| crystal | symmetry | system | theory | remark | top optical phonon [cm⁻¹] | measured |
|---|---|---|---|---|---|---|
| WSSe | P3̄m1 | +1.2% [11̄00] uniaxial strain | PET-MAD-S 1.6+D3(BJ) (machine-learned potential) | without LO-TO splitting | 416 | WSSe (Janus 2H-type monolayer, P3m1): highest zone-centre phonon 423 cm⁻¹ (monolayer, 10 K, Raman) |
| Cd2Hg2STe3 | Pm | - | PET-OMAD-S+D3(BJ) (machine-learned potential) | without LO-TO splitting | 264 | - |
| Zn₂PI | P6̄m2 | P = 0.5 GPa | PET-OMat-S (machine-learned potential) | without LO-TO splitting | 210 | - |
| Pt₃PdSi₄ | Pm | - | SevenNet-0 (machine-learned potential) | without LO-TO splitting | 333 | - |
| ordered LiCl₀.₈Br₀.₂ | I4/mmm | - | PBE+D3(BJ) | without LO-TO splitting | 393 | LiCl0.8Br0.2 (alloy, Fm-3m): highest zone-centre phonon 189 cm⁻¹ (film, 295 K, far-infrared transmission minimum) |
| Sr2ZrTiO6 | Fm-3m | - | SevenNet-0 (machine-learned potential) | without LO-TO splitting | 816 | - |
| K₄ZnP₂ | R3̄m | - | GGA-PBE | without LO-TO splitting | 395 | highest zone-centre phonon 415 cm⁻¹ (powder, far-infrared absorption) |
| lime (CaO) | - | - | PBE+D3 | doubtful; without LO-TO splitting | 263 | highest zone-centre phonon 311 cm⁻¹ |
| Cu2InScO4 | P-3m1 | - | GGA-PBE | without LO-TO splitting | 699 | - |
| Ta2WGe6 | C222 | - | PET-MAD-S 1.6 (machine-learned potential) | without LO-TO splitting | 249 | - |
| ordered Ge₀.₂₅Si₀.₇₅ | P3m1 | +2.4% biaxial strain in (0001), no Poisson relaxation | Tersoff (force field) | without LO-TO splitting | 488 | Ge0.25Si0.75 (diamond-type random alloy, Fd-3m): highest zone-centre phonon 502 cm⁻¹ (film, 300 K, Raman scattering) |
| ordered MgS₀.₅Te₀.₅ | P3m1 | -1% biaxial strain parallel to (112̄0) | GGA-PBEsol | without LO-TO splitting | 349 | - |